First-principles data

compound & symmetry & system & method & remark & result & experiment \\
\hline
Ti$_2$PtNiSi$_2$ & Pmc2$_1$, No. 26 & neutral antisite Ti on the Pt sublattice, 24-atom cell, μ$_i$ = μ$_i$(pure element) & MACE-MPA-0 (machine-learned potential) & - & formation energy 1.46 eV & - \\
In$_2$GaN$_2$As & C2, No. 5 & - & r²SCAN & - & density of electronic states g(E) within roughly 0.4 eV on either side of the Fermi level 0.140 states/eV per atom & - \\
rutile-type palladium difluoride & P4$_2$/mnm, No. 136 & - & DFT-LDA & - & density of electronic states g(E) within roughly 0.2 eV on either side of the Fermi level 0.765 states/eV per atom & - \\
VOCl & Pmmn & Co substituting for V, 12.5% Co & rev-vdW-DF2 & - & density of electronic states g(E) within roughly 0.4 eV on either side of the Fermi level 0.722 states/eV per atom; electron spin polarization in an energy window around E$_F$ 80.23 %; total spin moment m$_s$ of the cell 15.55 μB; max. atomic spin moment m$_s$ 2.348 μB & - \\
SrSnP & P4/nmm & - & r²SCAN & - & unit cell dimension a 4.380 Å; c lattice constant 8.983 Å; density 4.572 g/cm3; average nearest-neighbor distance 2.660 Å; minimum atomic pair distance r$_{min}$ 2.457 Å & a = 4.345, c = 8.942 Å (NbCrN type) \\
ordered Ta$_{0.5}$Nb$_{0.5}$C & P-3m1, No. 164 & - & GGA-PBE & - & density of electronic states g(E) within roughly 0.4 eV on either side of the Fermi level 0.337 states/eV per atom & - \\
RbH & I4/mmm & neutral Rb interstitial, under -2% of biaxial strain in the (001) plane, 32-atom cell & HSE & - & calculated width of the largest electronic gap close to E$_F$ 3.435 eV; calculated E$_{LUMO}$ − E$_{HOMO}$ 0.000 eV; max. atomic spin moment m$_s$ 0.026 μB & undoped RbH (Fm-3m): band gap 4.91 eV (powder, optical transmission) \\
LaNiSi$_2$(001) surface & Cmcm, No. 63 & 4.1 Å slab & GGA-PBE & - & density of electronic states g(E) within roughly 0.2 eV on either side of the Fermi level 0.837 states/eV per atom & - \\
theta-Al2O3 & C2/m & (110) surface, 11.3 Å film & HSE06@PBE & - & calculated E$_g$ 4.46 eV & bulk Al2O3 (θ, C2/m): band gap 7.4 eV \\
HgIn$_2$ & I4/mmm, No. 139 & - & r2SCAN+rVV10 & - & density of electronic states g(E) within roughly 0.4 eV on either side of the Fermi level 0.409 states/eV per atom & - \\
bcc Fe & Im-3m & (110) surface, 5.9 Å film & r²SCAN & - & density of electronic states g(E) within roughly 0.2 eV on either side of the Fermi level 0.906 states/eV per atom; electron spin polarization in an energy window around E$_F$ -71.38 %; max. atomic spin moment m$_s$ 2.828 μB & - \\
NaAuTe(11-20) surface & P6$_3$/mmc, No. 194 & 9.4 Å slab & DFT-LDA & - & electron affinity 3.51 eV & - \\
alpha-lithium aluminium oxide & - & substitutional N impurity at the O site, biaxially strained by -0.75% in the (0001) plane ({111} in cubic notation), substituted fraction 1/14 & PBEsol+D3(BJ) & - & calculated width of the largest electronic gap close to E$_F$ 5.495 eV; calculated E$_{LUMO}$ − E$_{HOMO}$ 0.431 eV & - \\
BiSbTe$_3$ & R3m, No. 160 & 2D slab, 1-layer slab & DFT-LDA & - & cleavage energy E$_{cl}$ 0.31 J/m^2 & - \\
TiNiGe$_2$(010) surface & Pmn2$_1$, No. 31 & 11.5 Å slab & DFT-LDA & doubtful: it includes the strain energy of another functional's geometry & surface energy σ 1.41 J/m^2 & - \\
PdNiGeSi & Pmn2$_1$, No. 31 & - & BLYP & doubtful: it includes the strain energy of another functional's geometry & formation energy per atom -0.13 eV atom⁻¹ & - \\